DFT results

| formula | symmetry | case | functional | remark | result | observed |
|---|---|---|---|---|---|---|
| Sb$_{2}$Se$_{2}$Te | - | sheet, +3% biaxial strain in its plane | rev-vdW-DF2 | - | calculated lowest direct band-gap energy E$_{dir}$ 0.976 eV | - |
| InGa$_{4}$AlP$_{6}$ | P3m1 | - | MACE-MPA-0 (machine-learned potential) | - | C$_{44}$ 33.96 GPa | - |
| α-PbO2-type GeO$_{2}$ | - | - | DFT (PBE) | - | hole eff. mass (directional harmonic avg.) 0.819 m₀; modulus of rigidity (Hill average) 120.2 GPa; polycrystalline Young's modulus (Hill) 301.6 GPa; polycrystalline Poisson's ratio ν (Hill average) 0.254; longitudinal wave speed c$_{L}$ in a polycrystal 7.803 km/s | GeO2 (amorphous, glass): Young's modulus = 43.3 GPa; GeO2 (amorphous, vitreous): shear modulus = 18.9 GPa (77 K), Poisson's ratio = 0.197 (298 K); GeO2 (rutile, P42/mnm): longitudinal speed of sound = 8.56 km/s (293 K, Hill average of single-crystal elastic constants, ultrasonic pulse) |
| MgSiN$_{2}$ | P3m1 | - | DFT (PBE) | - | calculated bandgap 1.51 eV | MgSiN2 (Pna21): band gap = 5.6 eV (X-ray emission and absorption) |
| GaAl$_{2}$N$_{2}$As | Imm2 | - | PET-OMat-S (machine-learned potential) | - | Debye temperature from elastic constants 554.0 K | - |
| Cs$_{2}$SbCl$_{6}$ | I4$_{1}$/amd | -3% biaxial strain in the (100) plane | MACE-MPA-0 (machine-learned potential) | - | strain energy 2.888 meV/atom; mean biaxial stress (tension positive) -0.447 GPa | - |
| SbI$_{3}$ | P6$_{3}$ | - | DFT-LDA | - | CBM effective mass 0.44 m₀ | - |
| Nb$_{2}$O$_{5}$ | Pmmn | - | PBE0@PBE | - | calculated bandgap 4.80 eV | Nb2O5 (orthorhombic T-phase, Pbam): band gap = 3.42 eV (powder, UV-vis spectroscopy) |
| cubic SrTiO3 | Pm-3m | -1.6% uniaxial strain along [111] | PET-OMAD-S (machine-learned potential) | without LO-TO splitting | maximum zone-center phonon frequency (no LO-TO splitting) 535 cm-1 | unstrained SrTiO3 (cubic perovskite, Pm-3m): highest zone-centre phonon = 546.1 cm⁻¹ (single crystal, 300 K, FTIR reflectivity) |
| Zr$_{2}$Nb$_{3}$C$_{2}$N$_{3}$ | R3m | +2% biaxial strain in the (11-20) plane | DFT (PBEsol) | - | mean density of states in a window of roughly ±0.2 eV centred on E$_{F}$ 0.353 states/eV per atom; strain energy 15.53 meV/atom; mean biaxial stress (tension positive) 10.98 GPa | - |
| BTaC$_{2}$ | P3m1 | - | DFT (PBE) | - | volume per atom 10.4 Å^3/atom | - |
| Pb$_{2}$ZrSnO$_{6}$ | P4/mmm | - | DFT (PBEsol) | - | crystal density 8.630 g cm⁻³; mean nearest-neighbour (NN) spacing 2.210 Å; cell length a 4.121 Å; cell parameter along the c axis 8.160 Å; mean bond length between the Zr site and its 6 nearest neighbours 2.062 Å | - |